Crystal; Space group; System; Theory; Remark; Result; expt.
NiCu2Zn; P4/mmm; -0.8% uniaxial strain along [110]; optB88-vdW; -; computed band gap 0.00 eV; -
Li4CuAsF3; P6/mmm; at p = 1.5 GPa; WC; -; N(E) within ~0.2 eV of E_F 0.442 states/eV per atom; -
AlBN2; P3m1; (0001) in-plane biaxial strain of +3%; PBE; -; V/N 8.8 Å3/atom; -
Zn2AsI; P-6m2; at p = 0.5 GPa; r2SCAN; -; V/N 22.4 Å3/atom; -
Ti2NbN3; P-3m1; -1.5% biaxial strain in (0001), no Poisson relaxation; PBE; -; "mean nearest-neighbor separation 2.115 Å; distance from niobium to the closest atom in its first coordination shell 2.185 Å; maximum distance from Nb to its first-shell neighbors 2.185 Å"; -
IrSbS; Pca21; -; PBEsol; without LO-TO splitting; maximum zone-center phonon frequency (no LO-TO splitting) 362 cm-1; -
K2SbNbO6; P4/mmm; -; SCAN; doubtful: it includes the strain energy of another functional's geometry; formation energy from the elements -2.31 eV per atom; -
InAs (indium arsenide); F-43m; at p = 3 GPa; MS2; -; V/N 27.0 Å3/atom; InAs (F-43m) at ambient pressure: volume = 27.79 Å³/atom (diffraction)
Ta3NiSi4; Pm; -; MACE-MPA-0 (machine-learned potential); without LO-TO splitting; maximum zone-center phonon frequency (no LO-TO splitting) 442 cm-1; -
Sr2CdAlBi4; I-4m2; (001) in-plane biaxial strain of -4.5%; CHGNet 0.3.0 (machine-learned potential); doubtful: it relaxed to a cell whose proportions differ from the given one's by over 8%; "energy difference ΔE with respect to the unstrained lattice 22.45 meV/atom; mean biaxial stress (tension positive) -3.149 GPa"; -
VSiCSn; R3m; -; rev-vdW-DF2; -; net magnetic moment μ 0.53 μ_B/atom; -
rhombohedral potassium niobate; R3m; -1% axial strain in the [11-20] direction; PBE; -; computed band gap 1.92 eV; -